With DFT-HSE06, we obtain for O6Ti2Zr in Immm a computed smallest direct gap of 3.055 eV. Calculations on GeN8Si4Sn in Pm (-1.5% uniaxial strain along [001]) with DFT-PBEsol yield a computed smallest direct gap of 2.822 eV. With DFT-PBEsol, we obtain for glaserite-type Cr2K3NaO8 (-3% uniaxial strain along [0001]) a computed smallest direct gap of 2.918 eV. With HSE06@PBE, we obtain for Ge4SnTe5 in Cm (+1.2% biaxial strain in the (001) plane) (remark: doubtful: the step to a band edge, which was taken from another method's bands, may not hold here) a computed smallest direct gap of 0.842 eV. Calculations on In2Al3P2As3 in R3m with WC yield a computed smallest direct gap of 0.891 eV. With GW (G0W0@PBE), we obtain for Ge3Si in R3m a computed smallest direct gap of 1.028 eV. Calculations on Cl4Cs6O in R-3c (+2% biaxial strain in the (0001) plane, other dimensions held) with DFT (LDA) yield a computed smallest direct gap of 1.762 eV. With DFT-r2SCAN, we obtain for CaHf2O6Sr in P4mm a computed smallest direct gap of 4.617 eV. With PBE0@PBE, we obtain for Al2SSe in P-6m2 (on the lattice of Ga2SeS) a computed smallest direct gap of 3.582 eV. Calculations on Hg2Nb2O7 pyrochlore (+0.5% biaxial strain in the (001) plane) with HSE06+D3(BJ)-ATM yield a computed smallest direct gap of 2.634 eV. Calculations on C4PbSi3 in P3m1 with GW (G0W0@PBE) yield a computed smallest direct gap of 2.044 eV. With revPBE, we obtain for antifluorite beryllium carbide a computed smallest direct gap of 4.180 eV. Calculations on AlGa3O6 in Cm (at 2 GPa) with HSE06@PBE yield a computed smallest direct gap of 4.398 eV. Measurements on Al0.5Ga1.5O3 (alloy, monoclinic beta, C2/m) find a band gap of 5.15 eV (film, XPS energy loss onset). With GW (G0W0@PBEsol), we obtain for wurtzite aluminum antimonide (-4.5% biaxial strain in the (0001) plane) a computed smallest direct gap of 1.894 eV. Measurements on unstrained AlSb (F-43m) find a smallest direct gap of 2.15 eV. Calculations on CdHgMg2Te4 in Cm (+2% biaxial strain in the (010) plane, other dimensions held) with HSE06@PBE yield a computed smallest direct gap of 1.425 eV. With DFT (LDA), we obtain for O6SnSrZr2 in P4/mmm (at 4 GPa) a computed smallest direct gap of 2.929 eV.